Simulation summary

magnesium monoxide (P4₂/mnm) by DFT (LDA) → volume 12.0 Å³ per atom [observed: MgO (Fm-3m): volume 9.34 Å³/atom (296 K, diffraction)]
CdSnPAs (R3m), -2.4% uniaxial strain along [0001] by PET-OMat-S (machine-learned potential) → volume 28.0 Å³ per atom